Calculated properties

r2SCAN+rVV10 run on InSn3Sb (indium tin antimonide) (C2/m) finished: cell volume per atom = 35.0 Å^3/atom
r2SCAN+rVV10 run on PmP2O6Br (P-1) finished: cell volume per atom = 14.1 Å^3/atom
r²SCAN run on Ti4N (titanium nitride) (Cmmm) finished: cell volume per atom = 14.6 Å^3/atom
r²SCAN run on RbNdTa2O6 (rubidium neodymium tantalum oxide) (R-3m) finished: cell volume per atom = 15.5 Å^3/atom
r²SCAN run on LiCa6Ni3O12 (lithium calcium nickel oxide) (P1) finished: cell volume per atom = 11.1 Å^3/atom
r²SCAN run on β-berlinite (AlPO4) finished: cell volume per atom = 14.2 Å^3/atom; vs measured: AlPO4 (P3121): volume 12.86 Å³/atom (diffraction)
r²SCAN run on BaSiF6 (R-3m) finished: cell volume per atom = 13.1 Å^3/atom; vs measured: volume 13.08 Å³/atom (diffraction)
r²SCAN run on La4O5 (lanthanum oxide) (R-3m) finished: cell volume per atom = 19.1 Å^3/atom
r²SCAN run on YNiHfN3 (yttrium nickel hafnium nitride) (Pnma) finished: cell volume per atom = 11.4 Å^3/atom
r²SCAN run on Zr4NiSi4 (C2/m) finished: cell volume per atom = 16.7 Å^3/atom
r2SCAN+rVV10 run on Ge3C3Sb2 (P-3m1) finished: cell volume per atom = 22.3 Å^3/atom
r²SCAN run on Sr2FeAuS4 (strontium iron gold sulfide) (C2/c) finished: cell volume per atom = 24.7 Å^3/atom